Q: What does r²SCAN, from the optical spectrum give for Ti5Mo3 (R-3m)?
A: The plasma energy of the free electrons is 3.62 eV.

Q: What does HSE06 give for alpha-yttrium pyrosilicate?
A: The calculated least direct gap is 6.49 eV and the calculated band gap with spin-orbit coupling is 6.48 eV.

Task: estimate the DD-r²SCANH with spin-orbit coupling result for Li3Zn2SbO6 (C2/m).
Answer: excess of the least direct gap over the band gap by DD-r2SCANH 0.17 eV

Q: What does HSE06 give for GeV3O9 (Cc) (remark: without scattering by spins)?
A: The lattice thermal conductivity along a at 300 K by the Boltzmann equation in HSE06 is 2.19 W/(m K), the lattice thermal conductivity along b at 300 K by the Boltzmann equation in HSE06 is 1.84 W/(m K), the lattice thermal conductivity along c at 300 K by the Boltzmann equation in HSE06 is 1.95 W/(m K), the mean lattice thermal conductivity with one isotope of each element at 300 K by the Boltzmann equation in HSE06 is 2.06 W/(m K) and the lattice thermal conductivity in its best direction at 300 K by the Boltzmann equation in HSE06 is 2.39 W/(m K).

Task: estimate the r2SCAN result for ScNi4P3 (P4/mmm).
Answer: mean ε2 of the transitions between bands from 800 to 2500 nm 18.2, mean absorption of a small sphere in water from 700 to 1350 nm 8.4 μm² per μm³ and mean absorption of a small sphere in water from 400 to 700 nm 16.4 μm² per μm³

Task: estimate the MPB, on r²SCAN with the gap of HSE06 result for LaZrTa3O11 (C2).
Answer: shortest wavelength at which a waveguide's dispersion is anomalous 603 nm

Q: What does r2SCAN give for SrInBi (P4/nmm)?
A: The magnetic moment is 0.00 μB/atom.

Q: What does r²SCAN+rVV10 give for BaAs2S4 (P1)?
A: The shear modulus is 8 GPa and the Young's modulus is 22 GPa.

Task: estimate the r2SCAN result for niobium monoxide (Pm-3m).
Answer: shear modulus 158 GPa and Young's modulus 394 GPa

Task: estimate the Boltzmann equation in r²SCAN+rVV10 result for MgIn2GeN4 (I-42m).
Answer: share of the lattice thermal conductivity that is tunnelling between modes at 300 K by the Boltzmann equation in r2SCAN 0.15 %, ratio of the best direction's lattice thermal conductivity to the worst's at 300 K by the Boltzmann equation in r2SCAN 1.10, lattice thermal conductivity in its worst direction at 300 K by the Boltzmann equation in r2SCAN 60.10 W/(m K), mean width of the phonons, as a share of their frequency, at 300 K by the Boltzmann equation in r2SCAN 0.37 % and mean lattice thermal conductivity at 300 K by the Boltzmann equation in r2SCAN 63.93 W/(m K)

Task: estimate the r2SCAN result for TaNb2B2 (P4/mbm).
Answer: bulk modulus 255 GPa

Task: estimate the HSE06, on the structure from r²SCAN+U, of the electrons alone, at long wavelengths result for α-cobalt metavanadate (C2/m).
Answer: refractive index 2.245 and birefringence 0.193

Q: What does r2SCAN give for Y4TeS5 (C2/m)?
A: The volume is 27.7 Å³/atom.

Q: What does r²SCAN+rVV10 give for stannite Cu2CdSiTe4?
A: The lattice thermal conductivity in its best direction at 300 K by the Boltzmann equation in r2SCAN is 5.40 W/(m K).

Experiment gives Cd4SiSe6 (Cc) a volume of 25.83 Å³/atom (diffraction).
Task: estimate the r²SCAN+rVV10 result for Cd4SiSe6 (Cc).
Answer: volume 26.0 Å³/atom

Q: What does ensemble Monte Carlo (on r²SCAN's valleys corrected by HSE06, with an input set by hand) give for MgCd2Te3 (Cc) (bands: hse06, direction: fastest, kelvin: 300, field: 100, length: 50, height: 0.42) (remark: with an input chosen by hand)?
A: The mean velocity of electrons over their first 50 nm at 100 kV/cm is 2.84 10⁷ cm/s and the electron mobility along the field by Monte Carlo is 780 cm²/(V s).

Task: estimate the HSE06 result for MgAs2O6 (P-31m).
Answer: lattice thermal conductivity along a at 300 K by the Boltzmann equation in HSE06 24.49 W/(m K), lattice thermal conductivity along b at 300 K by the Boltzmann equation in HSE06 24.49 W/(m K), lattice thermal conductivity along c at 300 K by the Boltzmann equation in HSE06 8.73 W/(m K), free path beyond which half of the heat is carried at 300 K by the Boltzmann equation in HSE06 44.9 nm, mean lattice thermal conductivity with one isotope of each element at 300 K by the Boltzmann equation in HSE06 19.37 W/(m K) and share of the heat-carrying phonons' scattering that is by four-phonon collisions at 300 K by the Boltzmann equation in HSE06 4.5 %

Q: What does HSE06 with spin-orbit coupling where it matters, at 300 K give for monoclinic silver antimony sulfide (C2/c)?
A: The density-of-states mass of the holes in HSE06 is 2.50 mₑ.

Task: estimate the Boltzmann equation in r²SCAN+rVV10, with Mg's mass set to 65.4 result for MgZn3Te4 (I-42m) (temperature: 300, mass of: Mg, mass: 65.4).
Answer: share of the lattice thermal conductivity that is tunnelling between modes at 300 K by the Boltzmann equation in r2SCAN, with one element's mass changed 1.06 %, share of the heat-carrying phonons' scattering that is by four-phonon collisions at 300 K by the Boltzmann equation in r2SCAN, with one element's mass changed 20.9 %, free path beyond which half of the heat is carried at 300 K by the Boltzmann equation in r2SCAN, with one element's mass changed 318.9 nm, lattice thermal conductivity along a at 300 K by the Boltzmann equation in r2SCAN, with one element's mass changed 12.44 W/(m K), lattice thermal conductivity along b at 300 K by the Boltzmann equation in r2SCAN, with one element's mass changed 12.44 W/(m K) and lattice thermal conductivity along c at 300 K by the Boltzmann equation in r2SCAN, with one element's mass changed 11.94 W/(m K)

Task: estimate the r²SCAN, with independent particles result for Sc8RuAg2 (C2/m).
Answer: film's extinction coefficient k at 248 nm 1.82 and film's refractive index n at 248 nm 1.35

Q: What does G0W0 from r²SCAN, with spin-orbit coupling where it matters, at 300 K give for Ag2HgSnTe3S (Cm)?
A: The density-of-states mass of the electrons by G0W0 is 0.10 mₑ.

Task: estimate the r2SCAN result for LuRhO3 perovskite.
Answer: density-of-states mass of the electrons 4.97 mₑ, density-of-states mass of the holes 6.32 mₑ, electrons' least distance to the next band, among the states near their edge 0.00 eV, electron mass in the lightest direction 2.12 mₑ, electron mass in the heaviest direction 22.88 mₑ and distance from the electrons' edge to the other spin's 0.00 eV

Q: What does r²SCAN with the gap of HSE06, with independent particles give for Ba2SrTi2O7 (I4/mmm)?
A: The film's extinction coefficient k at 633 nm is 0.00 and the film's refractive index n at 633 nm is 2.21.

Task: estimate the r2SCAN result for the (112) surface of Mg3Ag4 (I4/mmm).
Answer: work function 3.99 eV